First-principles data

Formula, Space group, System, Functional, Result, measured
CdZnMg2O4, P-4m2, +2% uniaxial strain along [110], DFT (PBEsol), CBM effective mass 0.24 mₑ, -
HgMn, Pm-3m, on the lattice of MnPd, r2SCAN meta-GGA, "near-Fermi-level density of states (DOS, window half-width ≈ 0.2 eV) 0.599 states/eV per atom; average vF 5.547 10⁵ m/s; spin polarization P close to the Fermi level -56.80 %; largest atomic spin magnetic moment 3.824 Bohr magnetons", -
Cd3SeTe2, I-4m2, -1.6% biaxial strain in the (001) plane, bond-order (force field), volume 31.3 Å³/atom, -
Y2NP, R-3m, -1.6% uniaxial strain along [1-100], DFT-LDA, "near-Fermi-level density of states (DOS, window half-width ≈ 0.2 eV) 0.148 states/eV per atom", -
AuYH4, Cmmm, -, rev-vdW-DF2, calculated E_gap 0.00 eV, -
titanium monosilicide, Cmmm, -1% biaxial strain in the (001) plane, DFT-LDA, "near-Fermi-level density of states (DOS, window half-width ≈ 0.2 eV) 0.506 states/eV per atom; energy difference ΔE with respect to the unstrained lattice 1.735 meV per atom; average in-plane stress (tensile positive) -2.221 GPa", -
Cr2ThB6, Immm, -1% uniaxial strain along [001], r2SCAN meta-GGA, lattice parameter a 3.110 angstrom; cell parameter along the b axis 6.572 angstrom; length of lattice vector c 8.258 angstrom; density 7.888 g/cc; avg. NN distance rNN 1.947 angstrom; shortest bond length from Th to its first coordination sphere 2.830 angstrom, "Cr2ThB6 (Immm): a = 3.158, b = 6.591, c = 8.364 Å (X-ray diffraction, on the paper's own axes)"
VNb2WO8, Pmmm, -, DFT (PBE), magnetization M 0.19 μB per atom, -
GaYSe2H2, Pmm2, -, DFT (PBEsol), lattice parameter a 3.639 angstrom; length of lattice vector c 6.460 angstrom; density 5.787 g/cc, -
Ca3Gd2Co17Ge8, Amm2, -, PBE+U, volume 15.2 Å³/atom, -
bismuth antimonide, R3m, -, DFT (PBE), lattice parameter a 4.487 angstrom; length of lattice vector c 11.84 angstrom; density 7.980 g/cc; avg. NN distance rNN 3.031 angstrom; smallest separation between any bismuth atom and another atom 3.031 angstrom, "BiSb (R-3m): density 8.392 g/cm³ (284.15 K, specific gravity of Bi-Sb alloy)"
SrPd2As2, P4/nmm, -, DFT (PBEsol), density 7.688 g/cc; avg. NN distance rNN 2.675 angstrom; lattice parameter a 4.401 angstrom; length of lattice vector c 10.04 angstrom; mean radius of the first coordination shell around the palladium site 2.535 angstrom, -
H3AlS3, P212121, -, HSE06@PBE, "calculated direct gap Eg,dir 3.801 eV", -
PdCaO2, P4/mmm, -, SevenNet-l3i5 (machine-learned potential), volume 13.3 Å³/atom, -
gadolinium oxide, P-3m1, on the lattice of La2O3, r2SCAN meta-GGA, calculated E_gap 3.56 eV, unstrained Gd2O3 (Ia-3): band gap 5.4 eV (at an unstated temperature)
HfZr5CN5, P3m1, -1.5% uniaxial strain along [1-100], AM05, "near-Fermi-level density of states (DOS, window half-width ≈ 0.4 eV) 0.289 states/eV per atom", -